At the r²SCAN+rVV10 level, CsHgNpTe3 (Cmcm, No. 63) shows a volume of 37.8 Å³/atom.
According to r²SCAN, Ca3Rh3Zn (Cmcm, No. 63) has a volume of 20.9 Å³/atom.
According to r²SCAN, BaZrGe3O9 (P-6c2, No. 188) has a volume of 15.7 Å³/atom.
According to r²SCAN+rVV10, C10H10Cl4MnN2 (C2/c, No. 15) has a volume of 11.1 Å³/atom. Measurements on it find a volume of 11.41 Å³/atom (173 K, diffraction).